Simulation summary

cubic Mg3CdTe4 [P-43m]; HSE06@PBE; theoretical band gap: 2.50 eV; vs experimental value: Mg3CdTe4 (alloy, F-43m): band gap 2.8 eV (film)